{"formula": "tetragonal Ni2CuIn", "sg": "I-4m2", "case": "neutral V_{Ni} defect (site 2 of 2), 32 atoms per supercell", "xc": "PBEsol+DMFT", "highest long-lived on-site d-electron moment in the paramagnetic (PM) phase [Bohr magnetons]": 0.168, "maximum short-time (τ = 0) d-shell moment [Bohr magnetons]": 0.979}
{"formula": "monoclinic Ca2YAu2AgIn3", "sg": "Cm", "xc": "HSE", "average DOS within approximately ±0.4 eV of the Fermi level [states/eV per atom]": 0.417}
{"formula": "tetragonal Pd4Zn2SnGe", "sg": "P4/mmm", "xc": "r²SCAN", "cell length a [angstrom]": 4.331, "unit cell dimension c [angstrom]": 6.516}
{"formula": "monoclinic Sc6Se5S(010)", "sg": "C2/m", "case": "11.4 Å thick film", "xc": "r2SCAN-L", "remark": "doubtful: it includes the strain energy of another functional's geometry", "surface energy σ [J/m2]": 0.81}
{"formula": "monoclinic NaSO2(001)", "sg": "P2/c", "case": "5.8 Å thick film", "xc": "HLE17", "ionisation energy [eV]": 6.12}
{"formula": "K2HgSiTe4", "sg": "I-42m", "case": "Al substituting for Hg, 1 in 4", "xc": "GGA-PBEsol", "energy of substitution [eV]": -0.37}
{"formula": "tetragonal Y5Ru4Ni(110)", "sg": "P4/mmm", "case": "4.8 Å thick film", "xc": "HISS", "remark": "doubtful: it includes the strain energy of another functional's geometry", "surface energy σ [J/m2]": 1.60}
{"formula": "cubic Ti3Sn", "sg": "Pm-3m", "case": "La_{Ti} defect, 1-in-24 replacement", "xc": "r²SCAN", "cell length a [angstrom]": 4.191, "average bond length at the dopant site (12 nearest neighbors) [angstrom]": 3.063, "atomic volume change ΔΩ/Ω0 [%]": 2.638}
{"formula": "cubic Mn2CoSn", "sg": "F-43m", "xc": "GGA-PBEsol", "remark": "doubtful", "cell length a [angstrom]": 5.918, "crystal density [g/cm³]": 9.216, "average nearest-neighbor distance [angstrom]": 2.562, "closest atom–atom distance [angstrom]": 2.562, "experimental value": "a = 6.059 Å (polycrystal, powder XRD)"}
{"formula": "trigonal Mg2Cd2S3Se", "sg": "P3m1", "case": "Hg_{Cd} defect (next to 1 S and 3 Se), 1-in-8 replacement", "xc": "GW (G₀W₀@HSE06)", "calculated largest gap near EF [eV]": 2.518, "calculated HOMO-LUMO gap [eV]": 2.518}
{"formula": "Ca3SnSe4", "sg": "P4/mmm", "case": "(110) surface, 5.9 Å film", "xc": "HSE", "average nearest-neighbor distance [angstrom]": 2.847, "film thickness (nucleus to nucleus) [angstrom]": 3.139, "closest atom–atom distance [angstrom]": 2.715}
{"formula": "monoclinic ZrSnS3Se", "sg": "C2/m", "case": "In_{Sn} defect (next to 4 S and 2 Se), 1-in-4 replacement", "xc": "vdW-DF-cx", "remark": "doubtful: it includes the strain energy of another functional's geometry", "energy of substitution [eV]": 0.40}
{"formula": "orthorhombic Pd8AuSn2(001)", "sg": "Immm", "case": "12.0 Å thick film", "xc": "MVS", "average DOS within approximately ±0.2 eV of the Fermi level [states/eV per atom]": 0.392}
{"formula": "hexagonal Ta4CN3", "sg": "P-6m2", "case": "O_{N} defect (site 1 of 2), 1-in-12 replacement", "xc": "revTPSS", "remark": "doubtful: it includes the strain energy of another functional's geometry", "energy of substitution [eV]": -1.45}
{"formula": "tetragonal AgAl(110)", "sg": "P4/mmm", "case": "10.1 Å thick film", "xc": "HSE", "calculated band-gap energy [eV]": 0.00}
{"formula": "rhombohedral InGeTe3", "sg": "R-3", "case": "free-standing 2D crystal, 2 ML", "xc": "MACE-MPA-0+D3(BJ) (machine-learned potential)", "cleavage energy [J/m2]": 0.44}
{"formula": "hexagonal Ta2NbN3", "sg": "P6_3/mmc", "case": "neutral V_{Ta} defect, 48 atoms per supercell", "xc": "r²SCAN", "average DOS within approximately ±0.4 eV of the Fermi level [states/eV per atom]": 0.296}
{"formula": "orthorhombic TaPt2Ni(100)", "sg": "Pmmn", "case": "6.6 Å thick film", "xc": "HSEsol+SOC", "workfunction [eV]": 5.14}
{"formula": "tetragonal InAlBi2(110)", "sg": "I-42d", "case": "9.3 Å thick film", "xc": "sX-LDA", "calculated minimum direct band gap [eV]": 0.614}
{"formula": "rhombohedral Ti2GaC(11-20)", "sg": "R-3m", "case": "6.1 Å thick film", "xc": "MS1", "average DOS within approximately ±0.2 eV of the Fermi level [states/eV per atom]": 0.738}
{"formula": "monoclinic Sn2Pt2S7Te", "sg": "Cm", "xc": "r²SCAN", "cell length a [angstrom]": 12.51, "lattice constant b [angstrom]": 7.319, "unit cell dimension c [angstrom]": 7.366}
{"formula": "trigonal Cu2Al3", "sg": "P-3m1", "case": "Zr_{Cu} defect, 1-in-18 replacement", "xc": "SevenNet-0 (machine-learned potential)", "energy of substitution [eV]": 0.11}
{"formula": "Y6SiTe3S2", "sg": "C2/m", "xc": "PET-OMat-S (machine-learned potential)", "K0 [GPa]": 67}
{"formula": "orthorhombic AuCu4", "sg": "Immm", "xc": "GGA-PBEsol", "volume per atom [A^3/atom]": 12.6}
{"formula": "hexagonal LaAgPb", "sg": "P6_3mc", "xc": "HISS+SOC", "calculated band-gap energy [eV]": 0.00}
{"formula": "trigonal SrMgAu2Ga2(10-10)", "sg": "P-3m1", "case": "11.6 Å thick film", "xc": "r2SCAN+SOC", "workfunction [eV]": 4.35}
{"formula": "tetragonal Hf5CuZn4", "sg": "P4/mmm", "xc": "GGA-PBEsol", "remark": "without LO-TO splitting", "highest-frequency Γ mode without LO–TO splitting [1/cm]": 174}
{"formula": "orthorhombic NiGe", "sg": "Pnma", "xc": "rev-vdW-DF2", "remark": "doubtful: it includes the strain energy of another functional's geometry", "ΔEf [eV/atom]": -0.32}
{"formula": "monoclinic Hf2InTe4", "sg": "P2/m", "case": "Ta_{Hf} defect (site 1 of 2), 1-in-8 replacement", "xc": "vdW-DF3-opt2", "average DOS within approximately ±0.4 eV of the Fermi level [states/eV per atom]": 0.408}
{"formula": "NaAg3S2", "sg": "Fd-3m", "case": "neutral Ag vacancy, 24-atom cell", "xc": "r²SCAN", "greatest distance moved by any host atom [angstrom]": 0.974}
{"formula": "orthorhombic PtGe2(110)", "sg": "Pnnm", "case": "16.9 Å thick film", "xc": "BEEF-vdW", "average DOS within approximately ±0.4 eV of the Fermi level [states/eV per atom]": 0.348}
{"formula": "monoclinic Ga8Te4SeS3", "sg": "Pm", "case": "Br_{Te} defect (site 4 of 4), 1-in-8 replacement", "xc": "HSE06+D3(BJ)", "remark": "doubtful: it includes the strain energy of another functional's geometry", "energy of substitution [eV]": 0.58}